| Formula | Space group | Case | Theory | Remark | Theoretical minimum direct energy gap [eV] | measured |
|---|---|---|---|---|---|---|
| TiSi2O6 | C222 | +2% biaxial strain in the (001) plane, other dimensions held | PBE0 | - | 6.417 | - |
| Sn₂GeSiO₈ | C2, #5 | uniaxial strain ε = +3% along [100] | HSE06@PBE | - | 4.479 | - |
| CdI2-type SiS2 | P-3m1 | - | PBE+D3(BJ) | - | 1.959 | - |
| LiAgGa₂S₄ | I4̄2m, #121 | ε_biax = +2.4% in the (001) plane | PBEsol+D3 | - | 1.389 | - |
| Zn₄SbB₃O₁₀ | Cm, #8 | uniaxial strain ε = +2% along [100] | DFT (LDA) | - | 2.860 | - |
| W₂S₃Se | Cm, #8 | P = 2 GPa | GLLB-SC | - | 1.822 | - |
| B3 AlAs | - | uniaxial strain ε = +1.5% along [001] | DFT-PBEsol | - | 1.592 | unstrained AlAs (F-43m): smallest direct gap = 2.9 eV (300 K) |
| Ge3Si3N8 | Pm | +1.5% biaxial strain in the (100) plane, other dimensions held | DFT-PBE | - | 2.845 | - |
| ZrSi₃C₄ | P3m1, #156 | - | HSE06@PBE | - | 2.064 | - |
| Zn₂HfSnO₆ | R3, #146 | uniaxial strain ε = -1.5% along [0001] | DFT (LDA) | - | 2.466 | - |
| Ge₄SSe₃ | Pm, #6 | ε_biax = -1.6% in the (001) plane | HSE06@PBE | - | 1.311 | - |
| matlockite-type BaFCl | P4/nmm, #129 | - | HSE06@PBE | - | 6.869 | - |
| YIn₄N₅ | Immm, #71 | same cell size and shape as YSc₄N₅ | DFT (LDA) | - | 0.549 | - |
| W4S5Se3 | P1 | - | HSE06@PBE | - | 1.604 | - |
| LiNaO | P4/nmm, #129 | ε_biax = -0.8% in the (001) plane | PBE+D3(BJ) | - | 3.590 | - |
| ZrNCl | - | atomically thin sheet | HSE06@PBE | - | 3.145 | - |
| PbBr₂ | P4₂/mnm, #136 | - | HSE06@PBE | - | 3.378 | PbBr2 (Pnma): band gap = 4.1 eV (8 K, two-photon excitation spectroscopy) |
| Zr3S2Se4 | P-3m1 | - | rev-vdW-DF2 | doubtful: the gap is so narrow that the bands may be crossed or inverted | 0.635 | - |
| GaAlO₃ | R3, #146 | - | DFT-PBE | - | 3.726 | GaAlO3 (alloy, R-3c): band gap = 6.45 eV (film, XPS energy-loss onset) |
| wurtzite AlN | P63mc | - | PBE0@PBE | - | 6.181 | band gap = 6.1 eV |
| PbZrO₂Se | P4mm, #99 | - | AM05 | - | 2.281 | - |
| NaH | Fm-3m | -2.4% uniaxial strain along [001] | DFT (LDA) | - | 4.407 | - |
| SnO₂ | C2/c, #15 | - | HSE06@PBE | - | 2.469 | SnO2 (P42/mnm): band gap = 3.5 eV (n-type electrode) |
| Ga₂AlN₃ | P3m1, #156 | uniaxial strain ε = +1.5% along [112̄0] | B3LYP | - | 4.182 | Ga2AlN3 (alloy, P63mc): band gap = 4.09 eV (film, photoluminescence peak) |
| GeAsSe | - | atomically thin sheet | DFT (LDA) | - | 1.847 | - |
| CuAu-ordered Ga₂AsP | - | - | GW (G₀W₀@PBE) | - | 1.285 | GaP0.5As0.5 (alloy, F-43m): smallest direct gap = 2.04 eV (polycrystal, 1e+17 carriers per cm³, 300 K, electroreflectance) |
| Sc2InAl2N5 | R-3m | -3.6% biaxial strain in the (11-20) plane | DFT-PBE | - | 1.709 | - |
| Ge₂Sc₂S₅ | - | atomically thin sheet | DFT-PBE | - | 1.059 | - |
| Ba2InSbSe5 | Cmc21 | - | HSE06@PBE | - | 1.951 | - |
| In₃GaSe₄ | P3m1, #156 | uniaxial strain ε = +0.5% along [0001] | PBE+D3 | - | 0.369 | - |
| HfO2 | P42/nmc | - | GW (G₀W₀@LDA) | - | 6.524 | HfO2 (monoclinic, P21/c): smallest direct gap = 5.61 eV (powder, 300 K, diffuse reflectance) |
| CdI2-type SnSe₂ | - | - | HSE06+D3(BJ) | - | 1.566 | smallest direct gap = 1.62 eV (CdI2 type (C6), direct transition, optical absorption) |